BaAlGaSn2 in #119
functional: PET-MAD-S 1.6 (machine-learned potential)
remark: doubtful: it relaxed to a cell whose proportions differ from the given one's by over 8%; without LO-TO splitting
ω_max(Γ): 222 cm^-1

A15 V3Ir in Pm-3n, +3% uniaxial strain along [001], other dimensions held
functional: DFT-r2SCAN
remark: without LO-TO splitting
ω_max(Γ): 333 cm^-1

B2 CoGa in Pm-3m
functional: SG4
remark: without LO-TO splitting
ω_max(Γ): 248 cm^-1

rock-salt ZnO in Fm-3m, -0.5% uniaxial strain along [001]
functional: DFT-PBEsol
remark: without LO-TO splitting
ω_max(Γ): 254 cm^-1
lab value: unstrained ZnO (P63mc): highest zone-centre phonon = 551.7 cm⁻¹ (single crystal, 10 K, inelastic neutron scattering)

Ti3Fe in Immm
functional: DFT-HSE06
remark: without LO-TO splitting
ω_max(Γ): 305 cm^-1

La2AgAl7 in #99
functional: HISS
remark: without LO-TO splitting
ω_max(Γ): 403 cm^-1

Ga2AlNAs2 in P3m1
functional: DFT-HSE06
remark: without LO-TO splitting
ω_max(Γ): 596 cm^-1

Ga2Al5As2Sb5 in #160, uniaxially strained by -1.2% along [0001]
functional: PET-OMat-S (machine-learned potential)
remark: without LO-TO splitting
ω_max(Γ): 353 cm^-1

Al3PAsSb in #156
functional: PET-MAD-S 1.6 (machine-learned potential)
remark: without LO-TO splitting
ω_max(Γ): 416 cm^-1

Na3MnH6 in #148
functional: DFT-PBEsol
remark: without LO-TO splitting
ω_max(Γ): 1802 cm^-1

AgPO3 in C2/m
functional: PET-OMAD-S (machine-learned potential)
remark: without LO-TO splitting
ω_max(Γ): 858 cm^-1

antiperovskite Mn3HgN
functional: DFT-PBEsol
remark: not the ground state; without LO-TO splitting
ω_max(Γ): 544 cm^-1